{"formula": "P", "case": "2D slab", "xc": "vdW-DF-C09", "remark": "without LO-TO splitting", "ω_max(Γ) [1/cm]": 463}
{"formula": "SrCeAlO4", "sg": "I4mm", "xc": "PET-OMat-S (machine-learned potential)", "frequency of the lowest Γ-point optical mode (negative values denote imaginary frequencies) [1/cm]": 113.0}
{"formula": "ordered Sn₀.₅Si₀.₅O₂", "sg": "F4̄3m, #216", "xc": "DFT-PBE", "average electron effective mass [m_0]": 0.46}
{"formula": "O₆PbSn₂Sr", "sg": "P4/mmm, #123", "xc": "DFT-PBE", "average electron effective mass [m_0]": 0.21}
{"formula": "vacancy-ordered double perovskite I₆PtRb₂", "xc": "PET-MAD-S 1.6+D3(BJ) (machine-learned potential)", "atomic volume [Å^3/atom]": 38.6, "measured": "volume 39.20 Å³/atom (diffraction)"}
{"formula": "BrGe₂P", "case": "2D slab, +1.2% biaxial strain in its plane", "xc": "DFT-r2SCAN", "IP [eV]": 5.69}
{"formula": "Co₄Fe₅Ni", "sg": "R3̄m, #166", "case": "+2.25% biaxial strain in the (0001) plane", "xc": "DFT-PBEsol", "magnetization M [μB/atom]": 2.13, "measured": "unstrained Co4Fe5Ni (alloy, Im-3m): saturation moment per atom 2.126 μB (300 K, VSM saturation at room temperature)"}
{"formula": "In4PAs3", "sg": "P3m1", "xc": "DFT-PBE", "frequency of the lowest Γ-point optical mode (negative values denote imaginary frequencies) [1/cm]": 33.17}
{"formula": "O₆PbSc₂Zn", "sg": "P6̄m2, #187", "xc": "DFT-PBE", "atomic volume [Å^3/atom]": 13.0}
{"formula": "PdPtTe₂", "sg": "P3̄m1, #164", "case": "at 4 GPa", "xc": "revPBE", "average DOS within approximately ±0.2 eV of the Fermi level [states/eV per atom]": 0.530}
{"formula": "ordered Si₀.₅Ge₀.₅", "sg": "Pmma, #51", "case": "-3% biaxial strain in the (100) plane", "xc": "Tersoff (force field)", "remark": "without LO-TO splitting", "ω_max(Γ) [1/cm]": 531, "measured": "Si0.5Ge0.5 (diamond-type random alloy, Fd-3m): highest zone-centre phonon 490 cm⁻¹ (film, 300 K, Raman scattering)"}
{"formula": "In₈SSe₅Te₂", "sg": "P3m1, #156", "xc": "HSE06@PBE", "calculated band gap [eV]": 0.77}
{"formula": "BiFe₂O₆Ti", "sg": "R3, #146", "xc": "DFT-PBE", "remark": "doubtful: it includes the strain energy of another functional's geometry", "E_form [eV/atom]": -1.62}
{"formula": "Bi₂ClI₂N", "sg": "P4̄m2, #115", "xc": "PBEsol+D3(BJ)", "average DOS within approximately ±0.2 eV of the Fermi level [states/eV per atom]": 0.288}
{"formula": "ordered SnS₀.₅Se₀.₅", "sg": "Pmn2₁, #31", "case": "at 4 GPa", "xc": "rVV10", "longest Se bond length in the first coordination shell [angstrom]": 2.807, "volume change [%]": -9.519}
{"formula": "BiNiTm", "sg": "F4̄3m, #216", "xc": "DFT-r2SCAN", "atomic volume [Å^3/atom]": 22.2}
{"formula": "TaWCN", "sg": "P3m1", "xc": "DFT-PBE", "average DOS within approximately ±0.2 eV of the Fermi level [states/eV per atom]": 0.224, "average v_F [10⁵ m/s]": 4.391}
{"formula": "CuGeO₄Zn₂", "sg": "R3m, #160", "xc": "SevenNet-0 (machine-learned potential)", "E_form [eV/atom]": -1.10}
{"formula": "Lu2GaScS6", "sg": "P-6m2", "xc": "HSE03", "calculated band gap [eV]": 1.44}
{"formula": "CuCo2AlO4", "sg": "C2/m", "xc": "DFT-PBEsol", "atomic volume [Å^3/atom]": 9.9}
{"formula": "Ge₂O₅Y₂", "sg": "P3̄m1, #164", "xc": "rev-vdW-DF2", "atomic volume [Å^3/atom]": 14.7}
{"formula": "ordered HfS₁.₅Se₀.₅", "sg": "P3m1, #156", "xc": "HSEsol", "calculated band gap [eV]": 1.14}
{"formula": "MnTe", "sg": "P6₃/mmc, #194", "case": "at 4 GPa", "xc": "revTPSS", "density of states at the Fermi energy [states/eV per atom]": 0.909, "average v_F [10⁵ m/s]": 2.917, "spin polarization near E_F [%]": -33.59, "largest on-site spin moment [μ_B]": 1.797, "measured": "MnTe (NiAs type, P63/mmc) at ambient pressure: ordered moment 5 μB (for Mn)"}
{"formula": "ordered Mg₀.₂₅Zn₀.₇₅O", "sg": "Amm2, #38", "xc": "DFT-PBEsol", "longest Mg bond length in the first coordination shell [angstrom]": 1.994}